Calculated properties

r2SCAN+U gives the titanium oxide Ti₃O₄ [I4₁md, tetragonal] a shear modulus of 33 GPa and a Young's modulus of 94 GPa.

r²SCAN gives marcasite-type RuSb2 [Pnnm] a formation energy of -0.3 eV per atom. Experiment gives RuSb2 (Pnnm) a formation enthalpy of -50.4 kJ/mol (give or take 0.016, by direct synthesis calorimetry).

r²SCAN gives the bismuth oxide BiO₂ [C2/c, monoclinic] a theoretical band gap of 1.6 eV. In experiments on it, the optical gap is 2.0 eV (monoclinic, powder, UV-Vis diffuse reflectance).

r2SCAN+U predicts that Na6Cu3Ti2GeO12 [C2/m] has a theoretical band gap of 1.8 eV.

r²SCAN gives the (112̄0) face of intermetallic BaZn₅ [P6/mmm, hexagonal] a work function of 3.3 eV.

r²SCAN gives As2Se3 [Cmcm] a theoretical band gap of 0.6 eV. Experiment gives As2Se3 (amorphous) an optical gap of 1.76 eV (300 K, liquid quenched).

r2SCAN+rVV10 predicts that the barium mercury telluride BaHgTe₂ [I4̄2d, tetragonal] has a magnetic moment of 0.0 μB per atom.

r2SCAN+rVV10 predicts that the cadmium bismuth antimonide CdBiSb [P1, triclinic] has a density of 8.46 g/cm³, an energy above competing phases of 116 meV/atom, a cohesive energy of 2.14 eV/atom and a states at Fermi level of 0.38 per eV per atom.

HSE gives AcOF [F4̄3m, cubic] a theoretical least direct gap of 6.50 eV.

r2SCAN+rVV10 gives the barium indium vanadium oxide Ba₂InVO₆ [P4mm, tetragonal] a formation energy of -2.8 eV per atom.

r2SCAN+rVV10 predicts that the hafnium zirconium chloride HfZrCl₈ [P2, monoclinic] has a volume of 27 Å³ per atom.

r²SCAN predicts that intermetallic PdGa₂ [Fm3̄m, cubic] has a magnetic moment of 0.0 μB per atom.

r²SCAN gives the barium palladium sulfide Ba₅Pd₄S [Immm, orthorhombic] a bulk modulus of 35 GPa.

r2SCAN+rVV10 gives intermetallic Cu₃In [I4/mmm, tetragonal] a plasma frequency along a of 9.11 eV, a plasma frequency along b of 9.11 eV, a plasma frequency along c of 9.71 eV and a highest plasma frequency of any direction of 9.71 eV.

r²SCAN gives La8Ge10Si8O13 [P-3m1] a shear modulus of 55 GPa and a Young's modulus of 139 GPa.

GGA-PBEsol gives Ba4ScO4 [I4/m] a volume of 21 Å³ per atom.

r2SCAN+rVV10 gives the (0001) face of sodium scandium sulfide NaSc₃S₄ [R3̄m, rhombohedral] a surface energy of 0.8 J/m².

HSE gives Sr₂(O₂)F₂ [C2/m, monoclinic] a theoretical band gap of 5.0 eV.

HSE gives InSiPS [P1, triclinic] a least vertical distance from the electrons' band to the next, near its edge, in HSE06, up to 5 eV of 0.11 eV and a limited density-of-states mass of the electrons in HSE06 of 0.53 mₑ.

r²SCAN gives Hf₄C₃N [R3̄m, rhombohedral] a density of 12.89 g/cm³, an energy above competing phases of 8 meV/atom, a cohesive energy of 7.98 eV/atom and a states at Fermi level of 0.139 per eV per atom.

GGA-PBEsol predicts that PdAu3Be3 [R3c] has a density of 13.00 g/cm³, an energy above competing phases of 123 meV/atom and a states at Fermi level of 0.28 per eV per atom.

r2SCAN+rVV10 gives the (110) face of FeSeS [Pmn2₁, orthorhombic] (ISPIN = 1) an ionization energy of 4.9 eV.

r²SCAN predicts that Cu [Fm-3m] has a product of λ and the phonons' mean square energy in r2SCAN, with any correction for spin-orbit coupling of 55 meV² and a logarithmic mean energy of the phonons that couple in r2SCAN, with any correction for spin-orbit coupling of 18.7 meV.

r2SCAN's bands fitted to HSE06's (without spin-orbit coupling) predicts that wurtzite GaAs [P6₃mc, hexagonal] (temperature: 300, bands: hse06, carriers: electrons, doping: 18) has a band gap of the bands used, in HSE06 of 1.36 eV.